DFT results

ZrYSbO6 (#163) by DFT (PBEsol) (remark: doubtful) => directionally averaged hole effective mass (harmonic mean) 1.854 m₀
MnRu4Ge3 (I4/mmm) by MACE-MPA-0 (machine-learned potential) => G_H 109.5 GPa, VRH-averaged elastic modulus E 286.7 GPa, Voigt-Reuss-Hill Poisson ratio ν_VRH 0.310, longitudinal acoustic velocity (polycrystalline average) 6.234 km/s, transverse acoustic velocity v_T in polycrystalline form 3.274 km/s, elastic Debye temperature θ_D 454.9 K
TaFeSr2O6 (#123), biaxial ε_∥ = +2%, (001) plane by HSE06 hybrid DFT => maximum local spin moment 4.253 μ_B
Zn3Mn2Hf (#123) by DFT (PBEsol) => average DOS within approximately ±0.4 eV of the Fermi level 0.657 states/eV per atom, maximum local spin moment 3.268 μ_B
Ag3Ni4Co (#99) by DFT (PBEsol) => net spin moment 0.47 μ_B/atom
Ga2NP (Pmma) by rev-vdW-DF2 (remark: doubtful: the cells may differ in a second way, such as a distortion that only some of them made, so their differences needn't come from the stated change) => average DOS within approximately ±0.2 eV of the Fermi level 0.102 states/eV per atom
C6H18Si2S (#15) by r²SCAN+D3(BJ) => atomic volume 9.9 Å³/atom; vs experimental value: volume 10.43 Å³/atom (100 K, diffraction)
In4SiO8 (#12) by r2SCAN meta-GGA => heat of formation -1.92 eV atom⁻¹